TlSe-type thallium indium telluride, at 3 GPa; r²SCAN; lattice parameter along the a axis 8.320 Å; c-axis length 7.123 Å; theoretical density 7.737 g/cm^3; average nearest-neighbor distance ⟨dNN⟩ 2.987 Å; distance from indium to the closest atom in its first coordination shell 2.807 Å; maximum distance from In to its first-shell neighbors 2.807 Å [experiment: TlInTe2 (I4/mcm) at ambient pressure: a = 8.494 Å]
GeHfO8Si2 (space group Cmm2); r²SCAN; lattice parameter along the a axis 6.114 Å; length of lattice vector b 6.326 Å; c-axis length 5.783 Å; theoretical density 6.463 g/cm^3; average nearest-neighbor distance ⟨dNN⟩ 1.816 Å; distance from silicon to the closest atom in its first coordination shell 1.760 Å
orthorhombic osmium diboride (space group Pmmn), at 1.5 GPa; r²SCAN; lattice parameter along the a axis 2.871 Å; length of lattice vector b 4.678 Å; c-axis length 4.069 Å; theoretical density 12.88 g/cm^3; average nearest-neighbor distance ⟨dNN⟩ 1.934 Å; distance from boron to the closest atom in its first coordination shell 1.819 Å [experiment: OsB2 (Pmmn): a = 2.873 Å (powder XRD, on the paper's own axes); OsB2 (orthorhombic, Pmmn) at ambient pressure: density 12.83 g/cm³ (theoretical density)]
Cu4TiTe4 (space group I-42m), +1.5% uniaxial strain along [110]; r²SCAN; lattice parameter along the a axis 5.999 Å; c-axis length 11.97 Å; theoretical density 6.261 g/cm^3; average nearest-neighbor distance ⟨dNN⟩ 2.574 Å; distance from copper to the closest atom in its first coordination shell 2.555 Å; maximum distance from Cu to its first-shell neighbors 2.859 Å
wolframite-type indium orthovanadate (space group P2/c), +1.5% biaxial strain in the (001) plane; r²SCAN; lattice parameter along the a axis 4.809 Å; length of lattice vector b 5.715 Å; c-axis length 4.880 Å; theoretical density 5.693 g/cm^3; average nearest-neighbor distance ⟨dNN⟩ 1.835 Å; distance from indium to the closest atom in its first coordination shell 2.091 Å [experiment: unstrained InVO4 (phase not stated): density 4.61 g/cm³ (crystalline phase)]
Ag5F8In (space group I-4); GGA-PBEsol; lattice parameter along the a axis 7.104 Å; c-axis length 7.252 Å; theoretical density 7.315 g/cm^3; average nearest-neighbor distance ⟨dNN⟩ 2.273 Å
AlMgRu (space group Pmmm); GGA-PBEsol; lattice parameter along the a axis 2.895 Å; length of lattice vector b 4.051 Å; c-axis length 4.621 Å; theoretical density 4.668 g/cm^3; average nearest-neighbor distance ⟨dNN⟩ 2.569 Å; average bond length from Ru to its 10 closest atoms 2.665 Å
Ni5AuSn6 (space group R-3), at 8 GPa; r²SCAN; lattice parameter along the a axis 6.821 Å; c-axis length 15.08 Å; theoretical density 9.859 g/cm^3; average nearest-neighbor distance ⟨dNN⟩ 2.509 Å; distance from nickel to the closest atom in its first coordination shell 2.499 Å; maximum distance from Ni to its first-shell neighbors 2.683 Å
Cd3SSe2TeZn (space group Cm), +3% uniaxial strain along [010]; HSE; lattice parameter along the a axis 14.22 Å; length of lattice vector b 4.398 Å; c-axis length 7.356 Å; theoretical density 5.304 g/cm^3; average nearest-neighbor distance ⟨dNN⟩ 2.559 Å; distance from tellurium to the closest atom in its first coordination shell 2.661 Å
plumbic chloride (PbCl4) (space group I-42m); HSE06+D3; lattice parameter along the a axis 5.598 Å; c-axis length 11.09 Å; theoretical density 3.333 g/cm^3; average nearest-neighbor distance ⟨dNN⟩ 2.378 Å; distance from chlorine to the closest atom in its first coordination shell 2.378 Å; maximum distance from Cl to its first-shell neighbors 2.378 Å
HfK2PbTe4 (space group P2/m), at 1.5 GPa; HSE; lattice parameter along the a axis 7.817 Å; length of lattice vector b 4.330 Å; c-axis length 8.311 Å; theoretical density 5.996 g/cm^3; average nearest-neighbor distance ⟨dNN⟩ 3.073 Å; distance from hafnium to the closest atom in its first coordination shell 2.870 Å
AlInS2 (space group Ima2); r²SCAN; lattice parameter along the a axis 6.867 Å; length of lattice vector b 9.142 Å; c-axis length 6.107 Å; theoretical density 3.568 g/cm^3; average nearest-neighbor distance ⟨dNN⟩ 2.396 Å; average bond length from Al to its 4 closest atoms 2.257 Å
MgPt2Ta (space group P4/mmm); r²SCAN; lattice parameter along the a axis 2.873 Å; c-axis length 7.665 Å; theoretical density 15.62 g/cm^3; average nearest-neighbor distance ⟨dNN⟩ 2.786 Å
C5NbSi3Ta (space group P3m1), at 3 GPa; r²SCAN; lattice parameter along the a axis 3.171 Å; c-axis length 13.50 Å; theoretical density 5.906 g/cm^3; average nearest-neighbor distance ⟨dNN⟩ 1.931 Å; distance from tantalum to the closest atom in its first coordination shell 2.018 Å; maximum distance from Ta to its first-shell neighbors 2.139 Å
TaNiCu4 (space group F-43m); r²SCAN; lattice parameter along the a axis 6.655 Å; theoretical density 11.13 g/cm^3; average nearest-neighbor distance ⟨dNN⟩ 2.482 Å; average bond length from Cu to its 6 closest atoms 2.353 Å
Li3NbO4 (space group I4/mmm); r²SCAN; lattice parameter along the a axis 4.106 Å; c-axis length 8.454 Å; theoretical density 4.142 g/cm^3; average nearest-neighbor distance ⟨dNN⟩ 2.002 Å; distance from niobium to the closest atom in its first coordination shell 1.910 Å; maximum distance from Nb to its first-shell neighbors 2.053 Å